First-principles data

Crystal, Space group, Theory, Result, experiment
BaB6, "Pm-3m, #221", hybrid DFT (HSE06), calculated E_g (direct) 0.36 eV; calculated band gap with SOC 0.36 eV, -
Cs2CdSe2, "Ibam, #72", hybrid DFT (HSE06), calculated E_g (direct) 3.01 eV; calculated band gap with SOC 2.87 eV, -
Sr2Bi3FeO12, P-1, hybrid DFT (HSE06), calculated E_g (direct) 1.70 eV, -
ScAlW3O12, P213, DFT-PBEsol, calculated E_g (direct) 4.21 eV, -
KS9, "C2, #5", hybrid DFT (HSE06), calculated E_g (direct) 2.11 eV, -
Li3V(SO4)3, "P-1, #2", hybrid DFT (HSE06), calculated E_g (direct) 3.19 eV, -
Bi3SbO8, "P-1, #2", hybrid DFT (HSE06), calculated E_g (direct) 3.19 eV; calculated band gap with SOC 2.96 eV; ρ_calc 8.73 g/cc; E_hull (compound itself excluded from the hull) 28 meV atom⁻¹, -
GaAl2Se2S2, P-3m1, hybrid DFT (HSE06), calculated E_g (direct) 2.79 eV, -
NaScS2, R-3m, DFT (r2SCAN), calculated E_g (direct) 2.82 eV, -
Cu3GeNb3O11, "R-3c, #167", r²SCAN+U, calculated E_g (direct) 2.03 eV, -
MgBe2F6, "C2/c, #15", hybrid DFT (HSE06), calculated E_g (direct) 9.91 eV, -
Zn2Mo3O8, "P63mc, #186", hybrid DFT (HSE06), calculated E_g (direct) 2.93 eV; calculated band gap with SOC 2.92 eV, "smallest direct gap = 1.9 eV (single crystal, photoelectrochemical photocurrent spectrum), band gap = 1.75 eV (polar hexagonal A2Mo3O8 (kamiokite type), single crystal, optical transmittance)"
Be3N2, Ia-3, hybrid DFT (HSE06), calculated E_g (direct) 4.57 eV, "Be3N2 (Ia-3): band gap = 3.8 eV (film, ellipsometry)"
MgCo2O4, "Fd-3m, #227", r²SCAN+U, calculated E_g (direct) 2.83 eV, -
PbS, "P4/mnc, #128", hybrid DFT (HSE06), calculated E_g (direct) 1.18 eV, "PbS (rocksalt, Fm-3m): smallest direct gap = 0.41 eV (300 K)"
Ta2O5, "Fm-3m, #225", hybrid DFT (HSE06), calculated E_g (direct) 4.76 eV; calculated band gap with SOC 4.70 eV; ρ_calc 6.54 g/cc; E_hull (compound itself excluded from the hull) 18 meV atom⁻¹, "Ta2O5 (Amm2): band gap = 4.0 eV (powder, diffuse reflectance); Ta2O5 (phase not stated): band gap = 3.9 eV, density = 8.2 g/cm³ (given as specific gravity)"